compound & symmetry & case & method & remark & cell volume per atom [Å3/atom] & observed \\
\hline
C8H8I4 & P21/c & +3% uniaxial strain along [010] & r2SCAN+D3(BJ) & - & 15.5 & - \\
Pt2SbN3 & P21 & - & DFT-PBEsol & - & 14.5 & - \\
trigonal Mn$_2$PbSeTe$_2$ & No. 156 & - & SevenNet-0 (machine-learned potential) & not the ground state & 33.6 & - \\
hexagonal AlB$_5$N$_5$As & No. 187 & - & r2SCAN+D3(BJ) & - & 11.3 & - \\
tetragonal NbTiN$_2$ & No. 123 & (001)-plane biaxial strain: -0.8% & DFT (LDA) & - & 9.7 & - \\
Fe2P-type Pd$_2$Si & - & (10-10)-plane biaxial strain: +2% & DFT-r2SCAN & - & 14.3 & unstrained Pd2Si (P-62m): volume 13.94 Å³/atom (diffraction) \\
trigonal Al$_6$AsN$_5$ & No. 157 & - & LAK & - & 12.0 & - \\
half-Heusler SnNiTi & - & - & BLYP & - & 18.3 & volume 17.47 Å³/atom (diffraction) \\
La6C2BiSb & Fm-3m & - & DFT-PBEsol & - & 27.1 & - \\
Li2RaGeSe4 & I-42m & -2.4% uniaxial strain along [100] & DFT-HSE06 & - & 26.6 & - \\
monoclinic CuPt & No. 5 & (100)-plane biaxial strain: -1.2% & PET-OMat-S (machine-learned potential) & - & 13.7 & - \\
SrCaCu2Al6 & Amm2 & - & PET-OMat-S (machine-learned potential) & - & 19.8 & - \\
Ga2As2Se3Te3 & P2/m & - & DFT-r2SCAN & - & 26.0 & - \\
Nb3Mo3SiGe & R3 & - & HISS & - & 15.4 & - \\
rhombohedral Pd$_3$Sc$_4$ & No. 166 & - & SOGGA11 & - & 20.6 & - \\
tetragonal ordered Hg$_{0.5}$Cd$_{0.5}$Se$_{0.5}$Te$_{0.5}$ & No. 115 & - & Stillinger-Weber (force field) & - & 30.8 & - \\
tetragonal ZrGeO$_4$ & No. 115 & - & PET-OMat-S (machine-learned potential) & - & 11.0 & ZrGeO4 (I41/a): volume 10.41 Å³/atom (diffraction) \\
trigonal Zn$_3$SrBa$_3$Br$_{14}$ & No. 157 & - & DFT-PBEsol & - & 29.3 & - \\
cubic AlYLaMg & No. 215 & - & DFT-PBEsol & - & 26.2 & - \\
monoclinic AlGaBSb$_3$ & No. 8 & - & DFT-r2SCAN & - & 25.1 & - \\
tetragonal ScCs$_2$I$_5$ & No. 123 & - & DFT-HSE06 & - & 51.8 & - \\
stannite HgCu$_2$GeS$_4$ & No. 121 & (100)-plane biaxial strain: -2% & PET-OMat-S (machine-learned potential) & - & 20.1 & unstrained HgCu2GeS4 (I-42m): volume 19.84 Å³/atom (diffraction) \\
Sc4Ru & R-3m & - & DFT-r2SCAN & - & 20.9 & - \\
tetragonal Ir$_6$CrSc & No. 123 & - & DFT-PBEsol & - & 14.1 & - \\